Within TPSS, orthorhombic CsKBi3 [Fmmm] is found to have an electronic DOS in a window of about ±0.2 eV centered on the Fermi energy of 0.259 states/eV per atom.
Mg4GaSn5 [P4/mmm] (+2% uniaxial strain along [110]) was studied in PBEsol, where its electronic DOS in a window of about ±0.2 eV centered on the Fermi energy equals 0.428 states/eV per atom, its strain energy per atom equals 0.783 meV/atom and its uniaxial normal stress (compression negative) equals 0.466 GPa.
AgScInAl [Pmmm] (+1.5% uniaxial strain along [010]) was studied in PBEsol, where its electronic DOS in a window of about ±0.2 eV centered on the Fermi energy equals 0.535 states/eV per atom, its mean Fermi velocity ⟨v_F⟩ equals 5.978 10⁵ m/s, its strain energy per atom equals 1.313 meV/atom and its uniaxial normal stress (compression negative) equals 1.563 GPa.
orthorhombic Hf4FeCu3 [Pmmm] was studied in PBEsol, where its electronic DOS in a window of about ±0.2 eV centered on the Fermi energy equals 0.961 states/eV per atom.
cubic AgCu7 [Fm-3m] was studied in optB86b-vdW, where its electronic DOS in a window of about ±0.2 eV centered on the Fermi energy equals 0.317 states/eV per atom.
BaCa2Pb [Cmcm] was studied in AM05, where its electronic DOS in a window of about ±0.2 eV centered on the Fermi energy equals 0.548 states/eV per atom, its polycrystalline shear modulus in the Voigt-Reuss-Hill approximation equals 12.93 GPa, its polycrystalline Young's modulus (Hill) equals 32.72 GPa, its polycrystalline Poisson's ratio ν (Hill average) equals 0.265, its isotropic aggregate V_P equals 3.003 km/s and its transverse elastic wave velocity in the polycrystal equals 1.699 km/s.
tetragonal KZn4Bi3 [P4/mmm] was studied in r2SCAN, where its electronic DOS in a window of about ±0.2 eV centered on the Fermi energy equals 0.128 states/eV per atom.
Within PBEsol, tetragonal La2Pt2CuAuZn4 [P-4m2] (+1.5% [110] uniaxial strain) is found to have an electronic DOS in a window of about ±0.2 eV centered on the Fermi energy of 0.548 states/eV per atom, a strain energy per atom of 0.469 meV/atom and a uniaxial normal stress (compression negative) of 0.347 GPa.
Within r2SCAN, orthorhombic AlCoSe3 [Cmc21] (lattice parameters set to FeCoSe3 values) is found to have an electronic DOS in a window of about ±0.2 eV centered on the Fermi energy of 0.277 states/eV per atom.
Mn2AlB2 MAB phase (-1.2% (001) biaxial strain) was studied in HSE06 (remark: doubtful: the run may have ended in a false, metastable or unconverged electronic or spin state), where its electronic DOS in a window of about ±0.2 eV centered on the Fermi energy equals 0.101 states/eV per atom, its spin polarization P close to the Fermi level equals 99.57 %, its largest atomic spin magnetic moment equals 0.617 μ_B, its strain energy per atom equals 5.126 meV/atom and its average in-plane stress (tensile positive) equals -7.950 GPa. Experimentally, unstrained Mn2AlB2 (Cmmm) has an ordered moment of 0.71 μB (for Mn, at 1.6 K, by neutron diffraction).
tetragonal Sc4ZrN5 [I4/m] ((100) biaxial strain, ε_∥ = +1%, ε_⊥ = 0) was studied in r2SCAN+SOC, where its electronic DOS in a window of about ±0.2 eV centered on the Fermi energy equals 0.145 states/eV per atom.
Within BLYP+SOC, CrRh6Sn [P4/mmm] is found to have an electronic DOS in a window of about ±0.2 eV centered on the Fermi energy of 0.773 states/eV per atom, a largest atomic spin magnetic moment of 1.148 μ_B and a largest orbital moment magnitude on any atom of 0.018 μ_B.